Computed values

| Formula | Space group | System | measured | Functional | Remark | Longitudinal wave speed cL in a polycrystal [km s⁻¹] | Polycrystalline transverse sound velocity [km s⁻¹] | Debye temperature from elastic wave velocities [K] |
|---|---|---|---|---|---|---|---|---|
| cubic Nb6WSi | Pm-3 | - | - | SevenNet-0 (machine-learned potential) | - | 5.492 | 2.472 | 319.5 |
| Fe3Pd8 | C2/m | - | - | DFT-PBEsol | - | 5.167 | 2.562 | 355.8 |
| ScCd2Zn | Fm-3m | - | - | PET-MAD-S 1.6 (machine-learned potential) | - | 3.757 | 1.692 | 213.0 |
| Cu3Au-type Mn3Ge | - | - | - | PET-OMat-S (machine-learned potential) | - | 5.646 | 2.934 | 424.4 |
| tetragonal AgPd2Zn | P4/mmm | Cmmm symmetry prior to relaxation | - | DFT-r2SCAN | - | 4.246 | 1.764 | 240.5 |
| cubic Cr3Fe | Pm-3n | - | - | MEAM (force field) | - | 6.655 | 3.630 | 519.6 |
| cubic MnSi | Pm-3m | - | MnSi (phase not stated): Debye temperature 660 K (from elastic constants, calculated from measured elastic constants) | SevenNet-l3i5 (machine-learned potential) | - | 6.335 | 3.204 | 478.1 |
| cubic HfPd7 | Fm-3m | external pressure of 3 GPa | - | GFN1-xTB (tight binding) | - | 4.079 | 1.827 | 241.4 |
| cubic IrIn4 | Im-3m | - | - | PET-OMat-S (machine-learned potential) | - | 3.488 | 1.858 | 211.1 |
| PbHg3Te4 | P-43m | - | - | DFT-r2SCAN | - | 2.361 | 0.676 | 67.85 |
| HfZrAl4 | F-43m | - | - | PET-OMAD-S (machine-learned potential) | - | 6.037 | 3.701 | 472.1 |
| hexagonal Eu | P6_3/mmc | - | Eu (Im-3m): longitudinal speed of sound 1.931 km/s (293 K), transverse speed of sound 1.237 km/s (293 K), Debye temperature 118 K (low-temperature limit) | DFT-r2SCAN | - | 2.286 | 1.339 | 127.1 |
| cubic KBaBi | F-43m | - | - | PET-MAD-S 1.6+D3(BJ) (machine-learned potential) | - | 2.706 | 1.500 | 137.1 |
| cubic LiTiRhSn | F-43m | lattice parameters set to LiZrRhSn values | - | MACE-MPA-0 (machine-learned potential) | - | 4.373 | 2.252 | 293.5 |
| cubic Re3Ir | Pm-3m | lattice parameters set to Mn3Ir values | - | DFT-r2SCAN | - | 5.369 | 3.066 | 410.6 |
| orthorhombic Mn4Fe2GaSn | Pmmm | - | - | DFT-PBEsol | - | 5.301 | 2.637 | 380.2 |
| half-Heusler UPtSn | - | - | Debye temperature 185 K (MgAgAs type) | DFT-r2SCAN | doubtful | 3.727 | 1.791 | 205.9 |
| Ta3Nb2Fe | Cmmm | spins ferromagnetic | - | DFT-PBEsol | - | 4.609 | 2.065 | 273.5 |
| Ir7Hg | Fm-3m | on the lattice of Ir7In | - | DFT-PBEsol | - | 5.113 | 2.769 | 376.4 |
| Ba2CdSeO6 | Fm-3m | - | - | vdW-DF-cx | - | 5.578 | 3.236 | 443.6 |
| cubic Cu3IrGa8 | Pm-3m | - | - | DFT-HSE06 | - | 4.197 | 2.144 | 280.7 |
| orthorhombic Ta2NbW5 | Cmmm | - | - | DFT-PBEsol | - | 4.966 | 2.579 | 339.2 |
| cubic TiNiSn | F-43m | lattice parameters set to ZrNiSn values | unstrained TiNiSn (F-43m): Debye temperature 417 K (calorimetric, low-temperature specific heat) | SevenNet-0 (machine-learned potential) | - | 4.013 | 1.882 | 234.4 |
| Nb3Cu | Pm-3n | - | - | PET-OMat-S (machine-learned potential) | - | 5.289 | 2.614 | 340.5 |
| L12 AgCu3 | Pm-3m | on the lattice of PdCu3 | - | HSE12s | - | 4.617 | 2.246 | 320.4 |
| cubic Cs2LiBiCl6 | Fm-3m | lattice parameters set to Cs2LiInCl6 values | - | PET-OMAD-S (machine-learned potential) | - | 3.530 | 1.915 | 212.9 |
| cubic TiRuFeGe | F-43m | - | - | MACE-MPA-0 (machine-learned potential) | - | 6.845 | 3.564 | 503.5 |
| Li5MnPt6 | Immm | - | - | DFT-PBEsol | not the ground state | 3.792 | 2.012 | 281.7 |
| cubic ordered Hf0.75Zr0.25N | Pm-3m | - | - | PET-MAD-S 1.6 (machine-learned potential) | - | 5.741 | 3.273 | 476.3 |
| cubic Ga4As3Bi | P-43m | - | - | GFN1-xTB (tight binding) | - | 3.758 | 1.977 | 218.5 |
| cubic FePd7 | Fm-3m | - | - | DFT (LDA) | - | 5.199 | 2.491 | 346.9 |
| Sr3SnSe | Pm-3m | - | - | AM05 | - | 3.696 | 2.185 | 213.7 |